DFT results

[r2SCAN meta-GGA] H4MgCdO4 (space group P1): formation energy from the elements = -1.50 eV atom⁻¹
[DFT (PBEsol)] NbPSe (space group Immm): lowest optical phonon frequency at Γ (imaginary shown as negative) = 141.8 cm^-1
[r2SCAN meta-GGA] Sn4SSe2Te (space group Cmmm), on the lattice of Pb4SSe2Te: mean nearest-neighbor separation = 3.056 Å, average distance from the Sn site to its 6 nearest neighbors = 3.109 Å
[HSE06 hybrid DFT] Ga2CdHf (space group P4/mmm): bulk modulus = 100 GPa
[HSE06 hybrid DFT] B2 AlNi (space group Pm-3m), +3% shear strain between [110] and [001]: computed bandgap energy = 0.00 eV; vs measured: unstrained AlNi (CsCl structure, Pm-3m): band gap = 0 eV (metallic, no gap)
[r2SCAN meta-GGA] vacancy-ordered double perovskite SnRb2Cl6, +2% uniaxial strain along [001], other dimensions held: lowest optical phonon frequency at Γ (imaginary shown as negative) = 18.22 cm^-1, mean electronic dielectric constant ε∞ = 2.697, zero-frequency electronic refractive index (directional average) = 1.642, linear birefringence (e-ray index minus o-ray index) = 0.000; vs measured: unstrained SnRb2Cl6 (Fm-3m): refractive index = 1.665 (powder, at 589 nm, grain immersion in white light)
[DFT-LDA] PbCs2O3 (space group Cmc2_1): computed bandgap energy = 1.56 eV
[rVV10] NbWS3Se (space group P3m1): formation energy from the elements = -0.92 eV atom⁻¹
[DFT (PBEsol)] AlGa2InAs4 (space group P-42m): volume = 24.0 A^3/atom
[HSE06 hybrid DFT] Cu2SrO2 (space group I4_1/amd): computed Eg^dir = 3.231 eV; vs measured: optical gap = 3.3 eV (tetragonal, direct, approximate)
[HSE06 hybrid DFT] Pd8VTi (space group P4/m): formation energy from the elements = -0.50 eV atom⁻¹
[rMS-RPBEl] Al4Fe6MnHf (space group C2/m): net spin moment = 0.38 μB/atom
[SCAN] Al2Mg2Se3Te2 (space group P-3m1): effective mass of electrons = 0.32 m₀
[r2SCAN+SOC] Cu4Ru (space group I4/mmm): volume = 12.0 A^3/atom
[r2SCAN meta-GGA] TiLuN2 (space group R-3m), on the lattice of YTiN2: electronic DOS in a window of about ±0.2 eV centered on the Fermi energy = 0.366 states/eV per atom, average electron speed at the Fermi level = 5.244 10⁵ m/s, directionally averaged bare plasma frequency = 5.160 eV, ħω_p,ab = 5.182 eV, bare c-axis plasma frequency ωp,c = 5.115 eV, directionally averaged resistivity–mean free path product = 10.81 10⁻¹⁶ Ω m²
[HSE06 hybrid DFT] Al2GeS (space group I-42d), -1% biaxial strain in the (110) plane: computed bandgap energy = 1.72 eV
[PET-MAD-S 1.6 (machine-learned potential)] HfTa2Nb3C6 (space group P4mm): volume = 11.4 A^3/atom
[HISS] NbTeSe4 (space group C2/c): computed bandgap energy = 0.00 eV
[Stillinger-Weber (force field)] HgTe (space group F-43m), at 2 GPa: volume = 32.2 A^3/atom; vs measured: HgTe (F-43m) at ambient pressure: volume = 33.85 Å³/atom (diffraction)
[r2SCAN50] MoWSe4 (space group Cm): computed bandgap energy = 3.29 eV; vs measured: Mo0.5W0.5Se2 (monolayer, P63/mmc): optical gap = 1.63 eV (monolayer, 12 K, photoluminescence)
[HSE06 hybrid DFT] LiNa3Cs2AsP (space group Pm) (remark: without LO-TO splitting): ω_max(Γ) = 304 cm^-1
[HSE06+D3(BJ)] InGaS2 (space group R3m), -3% biaxial strain in the (0001) plane, other dimensions held: computed bandgap energy = 2.40 eV
[r2SCAN meta-GGA] AuNi2CdN (space group P4/mmm): electronic DOS in a window of about ±0.2 eV centered on the Fermi energy = 0.695 states/eV per atom, directionally averaged bare plasma frequency = 3.587 eV, ħω_p,ab = 3.437 eV, bare c-axis plasma frequency ωp,c = 3.871 eV, directionally averaged resistivity–mean free path product = 12.40 10⁻¹⁶ Ω m², ρ0λ within the basal plane = 13.10 10⁻¹⁶ Ω m²
[DFT (PBEsol)] Rb4OBrI (space group I4mm), on the lattice of K4OBrI (remark: doubtful): mean electronic dielectric constant ε∞ = 3.145, zero-frequency electronic refractive index (directional average) = 1.773
[HSE06 hybrid DFT] NiPt (space group R-3m): lowest optical phonon frequency at Γ (imaginary shown as negative) = 135.0 cm^-1
[PET-MAD-S 1.6 (machine-learned potential)] HgAg2SiSe4 (space group I-42m), +4.5% shear strain between [110] and [001]: lowest optical phonon frequency at Γ (imaginary shown as negative) = 17.19 cm^-1
[r2SCAN meta-GGA] CaNaSeCl (space group R3m), on the lattice of NaSrSeCl: computed bandgap energy = 3.27 eV
[MACE-MPA-0 (machine-learned potential)] AlMn (space group Pm-3m), +0.8% biaxial strain in the (110) plane: volume = 13.3 A^3/atom
[HSE06 hybrid DFT] HfGe (space group Cmcm) (remark: doubtful: it includes the strain energy of another functional's geometry): energy relative to the Fm-3m phase = -18.40 meV/atom
[MACE-MPA-0+D3(BJ) (machine-learned potential)] BiZnI (space group Cmcm), +1.6% uniaxial strain along [001], other dimensions held: E(ε) − E(0) = 1.071 meV/atom, σ (uniaxial, tension positive) = 0.615 GPa
[HSE06 hybrid DFT] W3MoNb6 (space group Amm2): computed bandgap energy = 0.00 eV
[HSE06 hybrid DFT] AlN (space group R3m) (remark: doubtful: it includes the strain energy of another functional's geometry): total energy per atom referenced to the wurtzite (B4) structure = 16.17 meV/atom